Calculated properties

[M06] Zn₂Hg₂PbSe₅ [R3m]: calculated Eg (direct) = 1.283 eV
[DFT (PBEsol)] Al₄IrCeGe₂ [P4/mmm]: degree of spin polarisation around EF = 65.78 %, maximum site-projected spin moment = 0.533 μB
[r2SCAN+D3(BJ)] VTiHfSe₆ [Cm], -3% strain applied along the [010] axis: cell length a = 13.85 angstrom, unit cell dimension b = 3.464 angstrom, cell length c = 8.717 angstrom, theoretical density = 6.263 g/cm³, mean NN distance = 2.548 angstrom, shortest bond length from Hf to its first coordination sphere = 2.600 angstrom
[HSE06+D3(BJ)] C₆H₆N₂O₂Te [P1̄]: calculated E_gap = 3.0 eV
[HSEsol] Mn5Fe [Cm], +0.8% biaxial strain in the (100) plane: electronic density of states near the Fermi level (within about 0.2 eV) = 0.827 states/eV per atom
[DFT-LDA] VMo3S7Se [P3m1], on the lattice of TaMo3S7Se: magnetic moment per atom = 0.1 μB per atom
[DFT (PBEsol)] BaCs₂F₄ [I4/mmm] (remark: without LO-TO splitting): highest Γ-point phonon frequency = 322 1/cm
[DFT-LDA] RbAgCu2H4 [F-43m]: ΔEf = 0.2 eV/atom
[optPBE-vdW] NiCoRu₂Sr₄Si₄ [Aem2] (remark: doubtful: it includes the strain energy of another functional's geometry): ΔEf = -0.5 eV/atom
[WC] Ag2CdSnSSe3 [Aem2] (remark: doubtful: it includes the strain energy of another functional's geometry): energy difference ΔE with respect to the Cm ordered configuration = 36.89 meV per atom
[r2SCAN meta-GGA] Fe₅Ge₂Si [Fmmm] (remark: not the ground state): electronic density of states near the Fermi level (within about 0.4 eV) = 0.499 states/eV per atom, maximum site-projected spin moment = 3.069 μB
[HSE06 hybrid DFT] monoclinic magnesium tungstate, -1.5% strain applied along the [010] axis: cell volume per atom = 11 A^3/atom [experiment: unstrained MgWO4 (P2/c): volume = 10.98 Å³/atom (diffraction)]